Calculated properties

Crystal  Symmetry  Case  Functional  Remark  Result  expt.
monoclinic ordered ZnSe0.25S0.75  Cm  -  LDA  -  volume per atom 19.3 Å^3/atom  -
orthorhombic strontium orthostannate  Cmce  vanadium replacing Sr, 25% V substitution  r2SCAN  -  total spin magnetic moment of the cell 1 μ_B; largest local spin magnetic moment μ_spin 0.768 μ_B  -
tetragonal Hf5NbIn2  I4/mmm  (100) slab, 8.7 Å thick film  r2SCAN  -  density of states N(E) averaged over approximately E_F ± 0.2 eV 1.060 states/eV per atom  -
hexagonal CaBSi  P-6m2  (11-20) slab, 8.8 Å thick film  HISS  doubtful  work function Φ 3.54 eV  -
trigonal La3Pt9AlB2  P-3m1  Sr replacing La (6-fold site), site fraction 1/6  HSE06  -  substitution energy E_sub 0.95 eV  -
SnSi3C  Cm  -  LDA  -  density of states N(E) averaged over approximately E_F ± 0.4 eV 0.154 states/eV per atom  -
rhombohedral SnSSe  R3m  neutral native Se interstitial, 24 atoms/cell  PBEsol  -  calculated HOMO-LUMO energy gap ΔE_HL 0.000 eV  -
CsAgO  I4/mmm  -  LDA  -  volume per atom 25.2 Å^3/atom  volume = 26.96 Å³/atom (diffraction)
monoclinic ordered K0.5Na0.5RuO3  C2/c  (001) slab, 3.4 Å thick film  r2SCAN  not the ground state  largest local spin magnetic moment μ_spin 0.473 μ_B  -
wolframite nickel(II) tungstate  -  Ga replacing W, site fraction 1/4  PBEsol  not the ground state  substitution energy E_sub 4.15 eV  -
CaPb2Br6  -  sheet  HSE06  -  calculated largest spacing between adjacent energy levels near the Fermi level 4.010 eV; calculated HOMO-LUMO energy gap ΔE_HL 4.010 eV  -
orthorhombic NbMoW6  Pmmm  -  PBEsol+DMFT  -  maximum long-time d-shell magnetic moment in the paramagnetic phase 0.062 μ_B; largest instantaneous d-electron local moment 1.716 μ_B; quasiparticle mass enhancement 1.022  -
triclinic Ga5AlP5As  P1  Te replacing P (site 5 of 5), site fraction 1/10  HLE17  -  calculated largest spacing between adjacent energy levels near the Fermi level 0.805 eV; calculated HOMO-LUMO energy gap ΔE_HL 0.000 eV  -
orthorhombic Ca3Au6Si2Ge4  Fmm2  -  LDA  doubtful: it includes the strain energy of another functional's geometry  formation energy per atom -0.52 eV atom⁻¹  -
cubic TbNi4Au  F-43m  neutral Tb-site vacancy, supercell size: 24 atoms, reference: pure elements  PBEsol  -  defect formation energy 5.58 eV  -
trigonal TaCo2P2  P-3m1  -  TM  -  density of states N(E) averaged over approximately E_F ± 0.4 eV 0.561 states/eV per atom  -
rhombohedral V2Pd2C  R-3m  (10-11) slab, 7.3 Å thick film  PET-MAD-S 1.6 (machine-learned potential)  -  surface energy per unit area 2.05 J/m²  -
Rh2Pt  Pnma  (100) surface, 10.8 Å film  AM05  -  density of states N(E) averaged over approximately E_F ± 0.2 eV 1.810 states/eV per atom  -
Ba2FeWO6 double perovskite  Fm-3m  Au replacing Fe, site fraction 1/4  PBEsol  doubtful  spin polarization around the Fermi energy -80.19 %  -
tetragonal Y3ScAl4  P4/mmm  (110) slab, 9.9 Å thick film  r2SCAN  -  work function Φ 3.26 eV  -
MnFe2Co3Ni6  P2/m  neutral Fe-on-Co antisite (next to 4 Co, 2 Fe, 2 Mn and 4 Ni), 24-atom cell  PBEsol  -  mean outward displacement of first-shell atoms from the defect site 0.007 Å; maximum atomic displacement in the host lattice 0.031 Å  -
monoclinic Cs2PbSbH  P21/m  (010) slab, 7.0 Å thick film  r2SCAN  -  E_vac − E_CBM 2.07 eV  -
hexagonal VCrIr6  P-6m2  neutral Ir-site vacancy (site 1 of 2), supercell size: 24 atoms, reference: pure elements  HSE06  doubtful: it includes the strain energy of another functional's geometry  defect formation energy 3.11 eV  -
orthorhombic MgCaO2  Pmmn  -  RPA@r²SCAN  doubtful: it includes the strain energy of another functional's geometry  formation energy per atom -3.06 eV atom⁻¹  -